According to r²SCAN+rVV10, MoTaV₂P₄ [P6̄m2, #187] has a density of states N(E) averaged over approximately EF ± 0.4 eV of 0.392 states/eV per atom. According to PBE+D3, B₆N₅Sb [Amm2, #38] has a density of states N(E) averaged over approximately EF ± 0.4 eV of 0.131 states/eV per atom. At the r²SCAN level, MnFe2Pt4Ni5 [P4mm] shows a density of states N(E) averaged over approximately EF ± 0.4 eV of 0.559 states/eV per atom, a spin polarisation in the vicinity of the Fermi level of -40.78 % and a maximum local spin moment of 3.795 Bohr magnetons. According to r²SCAN, NbZrN₂ [Imma, #74] (+0.5% uniaxial strain parallel to [100]) has a density of states N(E) averaged over approximately EF ± 0.4 eV of 0.386 states/eV per atom, an elastic strain energy of 0.279 meV atom⁻¹ and a uniaxial stress (tension positive) of 1.750 GPa. At the optB88-vdW level, TaMoW₂S₈ [P3m1, #156] (remark: doubtful) shows a density of states N(E) averaged over approximately EF ± 0.4 eV of 0.176 states/eV per atom. At the r²SCAN+D3(BJ) level, Zr₃NbSe₈ [Pmm2, #25] (constrained to the NbMo₃Se₈ lattice) (remark: doubtful: the average over energy may be far from the value at the Fermi level itself, and can even change the other way) shows a density of states N(E) averaged over approximately EF ± 0.4 eV of 0.442 states/eV per atom. At the PBEsol level, MoZrSi₄ [P2, #3] (+0.8% uniaxial strain parallel to [001]) shows a density of states N(E) averaged over approximately EF ± 0.4 eV of 0.316 states/eV per atom. At the PBEsol level, AuInSb₂ [P3m1, #156] shows a density of states N(E) averaged over approximately EF ± 0.4 eV of 0.510 states/eV per atom. At the PBE level, ordered CuZnAs₀.₂₅P₀.₇₅ [P4̄3m, #215] (biaxially strained by +1.5% in the (001) plane) shows a density of states N(E) averaged over approximately EF ± 0.4 eV of 0.096 states/eV per atom and a mean in-plane normal stress in the tension-positive convention of 1.158 GPa. According to WC, NbTiHfN₃ [P3̄m1, #164] (P3̄m1-type order, 33% pairs of dissimilar atoms) has a density of states N(E) averaged over approximately EF ± 0.4 eV of 0.408 states/eV per atom. According to WC, GaFe₂Mn [I4/mmm, #139] (biaxially strained by +2.25% in the (001) plane) has a density of states N(E) averaged over approximately EF ± 0.4 eV of 0.875 states/eV per atom and a maximum local spin moment of 2.250 Bohr magnetons. According to PBE, Ba2Ti2Fe2As4O [I4/mmm] has a density of states N(E) averaged over approximately EF ± 0.4 eV of 0.651 states/eV per atom. According to PBE, Ta2NbPSe10 [Pmm2] has a density of states N(E) averaged over approximately EF ± 0.4 eV of 0.493 states/eV per atom. At the PBEsol level, CrSb₂ (chromium diantimonide) [Fdd2, #43] shows a density of states N(E) averaged over approximately EF ± 0.4 eV of 0.348 states/eV per atom and a maximum local spin moment of 2.466 Bohr magnetons. When CrSb2 (marcasite, Pnnm) is measured, the ordered moment is 1.94 μB (for Cr, neutron diffraction). At the PBEsol level, Nb₃CN₂ [Pmmm, #47] shows a density of states N(E) averaged over approximately EF ± 0.4 eV of 0.458 states/eV per atom. According to LDA, Be12V [I4/mmm] (-0.5% biaxial strain in the (001) plane) has a density of states N(E) averaged over approximately EF ± 0.4 eV of 0.238 states/eV per atom and a maximum local spin moment of 0.000 Bohr magnetons.